First-principles data

SiO2 (C2), -1.6% biaxial strain in the (010) plane by PBEsol (remark: without LO-TO splitting) → highest-frequency Γ mode without LO–TO splitting 1196 1/cm; vs experiment: unstrained SiO2 (P42/mnm): highest zone-centre phonon 966.2 cm⁻¹ (Raman)
WC-type zirconium monosulfide (P6̄m2), +2% biaxial strain in the (10-10) plane, other dimensions held by LDA (remark: without LO-TO splitting) → highest-frequency Γ mode without LO–TO splitting 320 1/cm
TiRh₂Zn (Pmmm) by HSE06 (remark: without LO-TO splitting) → highest-frequency Γ mode without LO–TO splitting 306 1/cm
Mg₃Y (Pm3̄m) by PBEsol (remark: without LO-TO splitting) → highest-frequency Γ mode without LO–TO splitting 228 1/cm
BaTiF6 (R-3m), +1.2% uniaxial strain along [11-20] by PBEsol (remark: without LO-TO splitting) → highest-frequency Γ mode without LO–TO splitting 604 1/cm
RhCo₇ (Fm3̄m) by HSE06 (remark: doubtful: the run may have ended in a false, metastable or unconverged electronic or spin state; without LO-TO splitting) → highest-frequency Γ mode without LO–TO splitting 312 1/cm
InSnSb (F4̄3m) by HSE06 (remark: without LO-TO splitting) → highest-frequency Γ mode without LO–TO splitting 99 1/cm
TaAu (P4/mmm) by PET-OMat-S (machine-learned potential) (remark: without LO-TO splitting) → highest-frequency Γ mode without LO–TO splitting 143 1/cm
Cd₅OTe₄ (I4̄m2) by PET-OMAD-S (machine-learned potential) (remark: without LO-TO splitting) → highest-frequency Γ mode without LO–TO splitting 283 1/cm
Mg₂Zn₂STe₂Se (Pm), on the lattice of Cd2Zn2STe2Se by PET-OMAD-S (machine-learned potential) (remark: without LO-TO splitting) → highest-frequency Γ mode without LO–TO splitting 303 1/cm
WC-type niobium(III) nitride, -1% uniaxial strain along [11-20] by r²SCAN (remark: without LO-TO splitting) → highest-frequency Γ mode without LO–TO splitting 538 1/cm
Gd₃ScC (Pm3̄m), on the lattice of Gd3ScO by PBEsol (remark: without LO-TO splitting) → highest-frequency Γ mode without LO–TO splitting 313 1/cm
SrMg₃SnN₄ (Cm) by PBEsol (remark: without LO-TO splitting) → highest-frequency Γ mode without LO–TO splitting 699 1/cm
PdAg₂Sn₄ (R3̄m) by PBEsol (remark: without LO-TO splitting) → highest-frequency Γ mode without LO–TO splitting 185 1/cm
Bi2O2Se (I4/mmm), at 2.5 GPa by r²SCAN (remark: without LO-TO splitting) → highest-frequency Γ mode without LO–TO splitting 449 1/cm
AlBN₂ (P4̄m2), +1.5% biaxial strain in the (110) plane, other dimensions held by PET-MAD-S 1.6 (machine-learned potential) (remark: without LO-TO splitting) → highest-frequency Γ mode without LO–TO splitting 935 1/cm